Simulation summary

DFT-r2SCAN gives the (010) surface of ReFeP (space group Pnma) (5.6 Å film) (remark: doubtful: it includes the strain energy of another functional's geometry) a surface energy of 2.66 J/m².
r2SCAN+rVV10 gives neutral Oᵢ in Zr₃CoPtNiAl₃ (space group #143) (simulation box of 27 atoms) a density of states within about 0.4 eV of the Fermi level of 0.456 states/eV per atom.
DFT-HSE06 gives AgCuF3 (space group Pnma) a net magnetic moment of 0.20 μB per atom.
DFT-HSE06 predicts that the (101) surface of RuNi₄Al₅ (space group #123) (11.4 Å slab) has a calculated band gap of 0.00 eV.
DFT-r2SCAN gives In_{Ag} in ordered Sr₀.₇₅Ca₀.₂₅Ag (space group #123) (site fraction 1/16) a density of states within about 0.4 eV of the Fermi level of 0.660 states/eV per atom.
SevenNet-l3i5 (machine-learned potential) predicts that Rh₈Cu (space group #139) has a formation energy of 0.00 eV per atom.
DFT-HSE06 gives neutral Cuᵢ in RbCu₂Br₃ (space group #63) (24-atom cell, chemical potentials of the pure elements) (remark: doubtful: it includes the strain energy of another functional's geometry) a formation energy of 2.91 eV.
DFT-r2SCAN gives Na_{Sr} in layered perovskite Sr₂VO₄ (site fraction 1/10) a substitution energy of 2.73 eV.
Experiment gives FeB (Pnma) an ordered moment of 1.1 μB (for Fe, 4 K, magnetisation). AM05 gives iron monoboride (FeB) (space group #63) (remark: doubtful: the result may owe much to the strain of another method's geometry) a largest spin moment on one atom of 1.527 μB.
DFT-HSE06 gives neutral Nb_{Ti} in Ti₃Nb₃Ge₂Si (space group #157) (27-atom cell, chemical potentials of the pure elements) (remark: doubtful: it includes the strain energy of another functional's geometry) a formation energy of 0.77 eV.
r2SCAN+rVV10 gives the (11-20) surface of La₂FeSnO₆ (space group #148) (8.7 Å slab) (remark: not the ground state; doubtful: the cell's symmetry or starting geometry may have kept it from a lower structure) a calculated band gap of 0.00 eV.
EV93 predicts that the (010) surface of Zr2NiSi2 (space group C2/m) (5.8 Å film) has a work function of 3.64 eV.
MACE-MPA-0 (machine-learned potential) predicts that SrRhPdP₂ (space group #119) has a lowest optical phonon at the zone centre (negative if imaginary) of 67.65 cm⁻¹.
DFT-HSE06 gives the (010) surface of calcium zirconate (CaZrO₃) (space group #63) (5.2 Å slab) a calculated band gap of 2.77 eV.
DFT-PBEsol predicts that the (110) surface of Sc₃HfCu₂ (space group #123) (6.8 Å slab) has a surface energy of 1.51 J/m².
SCAN+rVV10 gives Sb substituting for Ge in TiIrGe (space group P-62c) (1 in 12) a density of states within about 0.4 eV of the Fermi level of 0.368 states/eV per atom.
DFT (LDA) predicts that neutral S_{As} in KAsS₃ (space group #4) (simulation box of 30 atoms) has a net spin moment of the cell of 1 μB and a largest spin moment on one atom of 0.200 μB.
DFT-r2SCAN predicts that the (010) surface of AgZnInSe₃ (space group #8) (4.1 Å slab) has a calculated band gap of 1.85 eV.
r2SCAN+D3(BJ)-ATM+SOC predicts that Si_{C} in Mo₂GaC MAX phase (site fraction 1/8) has a density of states within about 0.4 eV of the Fermi level of 0.506 states/eV per atom.
DFT-HSE06 gives neutral V_{Al} (site 1 of 3) in Ga₄Al₃N₅P₂ (space group #8) (simulation box of 28 atoms) (remark: doubtful: the moment doesn't fit the electron count, so bands are partly filled on this k-mesh) a net spin moment of the cell of 0.500 μB and a largest spin moment on one atom of 0.087 μB.
DFT-HSE06 gives the (11-20) surface of ordered InAs₀.₄Sb₀.₆ (space group #166) (6.1 Å slab) a density of states within about 0.2 eV of the Fermi level of 0.418 states/eV per atom.
WC gives the (010) surface of ScSbTe₃ (space group #62) (6.3 Å slab) an electron affinity of 4.63 eV.
DFT-r2SCAN gives Cu₂LaSbO₂SSe (space group #44) a mean electron effective mass of 0.41 electron masses.
vdW-DF-cx gives neutral V_{Mo} (site 2 of 3) in NbMo₃Se₆Te₂ (space group #156) (36-atom cell, chemical potentials of the pure elements) (remark: doubtful: it includes the strain energy of another functional's geometry) a formation energy of 3.69 eV.